First-principles data

Au2CuZn4 (R-3m)
functional: PET-MAD-S 1.6 (machine-learned potential)
formation enthalpy: -0.17 eV/atom

V2CuAl (P4/mmm)
functional: r2SCAN meta-GGA
formation enthalpy: -0.17 eV/atom

scheelite-type rubidium pertechnetate
functional: GGA-PBEsol
G_Hill: 9.47 GPa
Hill-averaged Young's modulus: 24.55 GPa
elastic stiffness c11: 31.36 GPa
elastic stiffness c12: 16.42 GPa
elastic stiffness c13: 14.41 GPa

SrPb4Se2S3 (Immm)
functional: vdW-DF2
formation enthalpy: -1.03 eV/atom

carborundum (Ama2)
functional: rev-vdW-DF2
formation enthalpy: 0.74 eV/atom
observed: SiC (β, cubic, F-43m): formation enthalpy -65.3 kJ/mol (298 K)

InGa2P2Sb (Imm2), -1.5% uniaxial strain along [010]
functional: GGA-PBEsol
average volume per atom: 24.2 Å^3/atom

NbAl (P21/m)
functional: GGA-PBEsol
N(E) within ~0.2 eV of E_F: 0.576 states/eV per atom
Fermi-surface average of v_F: 3.888 10⁵ m/s
ħω_p (directional average): 4.308 eV
product of resistivity and electron mean free path, averaged over directions: 12.74 10⁻¹⁶ Ω m²

α-copper indium selenide
functional: GGA-PBEsol
formation enthalpy: -0.41 eV/atom
observed: formation enthalpy -200 kJ/mol

1T-SnSe2 (P-3m1)
functional: PBEsol+D3(BJ)
theoretical E_g^dir: 1.009 eV
observed: smallest direct gap 1.97 eV (CdI2 type, single crystal, 77 K, allowed direct transitions, optical absorption edge)

Ca2RhAgGa (Imm2)
functional: MACE-MPA-0 (machine-learned potential)
lowest ω_opt(Γ) (< 0 if imaginary): 69.73 cm^-1

Na2BaSrAs2 (P-4m2)
functional: HSE06 hybrid DFT
conduction-band effective mass: 0.20 mₑ

YAsTe (P4/nmm)
functional: rev-vdW-DF2
average volume per atom: 24.8 Å^3/atom

Cs2AgBiBr6 (Fm-3m), at 2 GPa
functional: HSE06@PBE
theoretical band-gap energy: 2.02 eV
observed: Cs2AgBiBr6 (double perovskite, Fm-3m) at ambient pressure: band gap 2.19 eV

strontium metatantalate (P4/mmm)
functional: r2SCAN meta-GGA
cell parameter a: 3.939 angstrom
lattice parameter c: 7.981 angstrom
ρ_calc: 7.315 g/cm³
⟨d_NN⟩: 2.050 angstrom
shortest interatomic distance involving Ta: 1.912 angstrom

CsRbCaBr4 (I4mm)
functional: GGA-PBEsol
conduction-band effective mass: 0.36 mₑ

MgAu2ZnAl (P3m1)
functional: DFT-LDA
average volume per atom: 17.4 Å^3/atom

Mg2Y3Sc (P4/mmm)
functional: HSE06 hybrid DFT
N(E) within ~0.2 eV of E_F: 0.970 states/eV per atom

AgHfPO5 (C2/c)
functional: r2SCAN meta-GGA
static k value: 15.6

Ti4ZnInN2 (P-6m2)
functional: r2SCAN+rVV10+SOC
formation enthalpy: -1.23 eV/atom

VTl2F4 (I4/mmm)
functional: PBEsol+SOC
total magnetic moment per atom: 0.41 Bohr magnetons per atom

Y2AsPSe8 (C2)
functional: r2SCAN+D3(BJ)
v_t (polycrystal): 1.704 km s⁻¹
Debye temperature from elastic constants: 191.1 K

Mg2Cd2HgTe5 (R3m)
functional: PET-OMat-S (machine-learned potential)
average volume per atom: 35.7 Å^3/atom

ZrNb3C3 (R3m), external pressure of 1.5 GPa
functional: r2SCAN meta-GGA
remark: doubtful: the average over energy may be far from the value at the Fermi level itself, and can even change the other way
N(E) within ~0.2 eV of E_F: 0.641 states/eV per atom

Ba4N3F (Pm-3m)
functional: GGA-PBEsol
theoretical band-gap energy: 0.00 eV

half-Heusler YNiBi
functional: DFT-LDA
remark: doubtful: the gap is so narrow that the bands may be inverted
direction-averaged hole mass m_h (harmonic mean): 0.202 mₑ
observed: hole mass 0.4 m_e (powder, 300 K, density-of-states mass from Seebeck and Hall data)

PbGe2Te3 (Cm)
functional: HSE06 hybrid DFT
conduction-band effective mass: 0.19 mₑ

PtGa2S4 (C2/m)
functional: rVV10
average Pt-site bond length (6 nearest neighbors): 2.506 angstrom

MgInBi (F-43m)
functional: r2SCAN meta-GGA
average volume per atom: 29.3 Å^3/atom

Ga2Al2S2Te3Se (P1)
functional: GGA-PBEsol
incompressibility: 27 GPa

Ba2La2NaAgS6 (Amm2)
functional: PET-OMat-S (machine-learned potential)
remark: doubtful: the cell and its end members may not have kept one structure
BaLaAgS3–BaLaNaS3 mixing energy (Cmcm endmembers as reference): -0.084 meV atom⁻¹

V4CN3 (P2/m)
functional: r2SCAN meta-GGA
total EPC strength λ: 0.503
electron mean free path at room temperature: 3.980 nm

Hf3TiCN3 (P4mm)
functional: r2SCAN+SOC
remark: doubtful: it includes the strain energy of another functional's geometry
formation enthalpy: -1.72 eV/atom